With r2SCAN+U+rVV10, we obtain for MnTiI$_{4}$ (R-3m) a largest atom-resolved magnetic moment of 4.62 Bohr magnetons, a volume magnetization μ$_{0M}$ of 0.00 T and a magnetic energy difference ΔE = E$_{other}$ − E$_{FM}$ (lowest-energy other order) of -5 meV per magnetic atom. Calculations on RbFeO$_{2}$ (Ima2) with r2SCAN+U+rVV10 yield a largest atom-resolved magnetic moment of 3.66 Bohr magnetons, a volume magnetization μ$_{0M}$ of 0.00 T and a magnetic energy difference ΔE = E$_{other}$ − E$_{FM}$ (lowest-energy other order) of -342.5 meV per magnetic atom. Experiment gives RbFeO2 (Pbca) an ordered moment of 3.925 μB (for Fe, neutron powder diffraction). Calculations on NbVO$_{4}$ (Pnc2) with r2SCAN+rVV10 yield a largest atom-resolved magnetic moment of 1.51 Bohr magnetons, a volume magnetization μ$_{0M}$ of 0.36 T and a magnetic energy difference ΔE = E$_{other}$ − E$_{FM}$ (lowest-energy other order) of 2 meV per magnetic atom. Calculations on VO$_{2}$ (I4/m) with r2SCAN+U yield a largest atom-resolved magnetic moment of 0.74 Bohr magnetons, a volume magnetization μ$_{0M}$ of 0.00 T and a magnetic energy difference ΔE = E$_{other}$ − E$_{FM}$ (lowest-energy other order) of -16 meV per magnetic atom. With GGA-PBE, we obtain for YbTaO$_{4}$ (C2/c) a largest atom-resolved magnetic moment of 0.84 Bohr magnetons, a volume magnetization μ$_{0M}$ of 0.16 T, an abs((N_↑ − N_↓)/(N_↑ + N_↓)) at E$_{F}$ of 100 % and a magnetic energy difference ΔE = E$_{other}$ − E$_{FM}$ (lowest-energy other order) of 1 meV per magnetic atom. In the lab, YbTaO4 (M' monoclinic, P2/c) shows a saturation moment per atom of 0.249 μB (powder, isothermal magnetization up to 14 T). Calculations on WOCl$_{2}$ (P4$_{2}$/mcm) with r2SCAN+U+rVV10 (remark: the magnetic order is undecided) yield a largest atom-resolved magnetic moment of 1.21 Bohr magnetons, a volume magnetization μ$_{0M}$ of 0.29 T and a magnetic energy difference ΔE = E$_{other}$ − E$_{FM}$ (lowest-energy other order) of 0.0 meV per magnetic atom. With r2SCAN meta-GGA, we obtain for Sr2NiH5 (I4mm) a largest atom-resolved magnetic moment of 0.68 Bohr magnetons, a volume magnetization μ$_{0M}$ of 0.00 T and a magnetic energy difference ΔE = E$_{other}$ − E$_{FM}$ (lowest-energy other order) of -53 meV per magnetic atom. Calculations on CrGeTe3 (R-3) with r2SCAN+rVV10 yield a largest atom-resolved magnetic moment of 3.20 Bohr magnetons, a volume magnetization μ$_{0M}$ of 0.25 T and a magnetic energy difference ΔE = E$_{other}$ − E$_{FM}$ (lowest-energy other order) of 1.8 meV per magnetic atom. Measurements on it find an ordered moment of 3 μB (layered van der Waals crystal, ferromagnetic, single crystal, for Cr, 10 K, magnetization) and a net moment of 0.6 μB/atom (roughly, at 2 K, by SQUID magnetometry, on a single crystal). Calculations on EuO(OH) (Pmn2$_{1}$) with r2SCAN meta-GGA yield a largest atom-resolved magnetic moment of 5.98 Bohr magnetons, a volume magnetization μ$_{0M}$ of 1.50 T and a magnetic energy difference ΔE = E$_{other}$ − E$_{FM}$ (lowest-energy other order) of 3 meV per magnetic atom. Calculations on Cu2Sb-type MnAlGe (P4/nmm) with r2SCAN meta-GGA yield a largest atom-resolved magnetic moment of 2.56 Bohr magnetons, a volume magnetization μ$_{0M}$ of 0.62 T, an abs((N_↑ − N_↓)/(N_↑ + N_↓)) at E$_{F}$ of 45 % and a magnetic energy difference ΔE = E$_{other}$ − E$_{FM}$ (lowest-energy other order) of 24 meV per magnetic atom. Experimentally, it has an ordered moment of 1.7 μB (Cu2Sb type, for Mn, M(I) site) and a saturation magnetisation of 0.36 T. Calculations on Sr$_{2}$NiTeO$_{6}$ (P-1) with r2SCAN meta-GGA yield a largest atom-resolved magnetic moment of 1.65 Bohr magnetons, a volume magnetization μ$_{0M}$ of 0.00 T and a magnetic energy difference ΔE = E$_{other}$ − E$_{FM}$ (lowest-energy other order) of -32 meV per magnetic atom. Calculations on Cu$_{2}$CdO$_{4}$ (Fd-3m) with r2SCAN meta-GGA yield a largest atom-resolved magnetic moment of 1.01 Bohr magnetons, a volume magnetization μ$_{0M}$ of 0.59 T and a magnetic energy difference ΔE = E$_{other}$ − E$_{FM}$ (lowest-energy other order) of 7 meV per magnetic atom.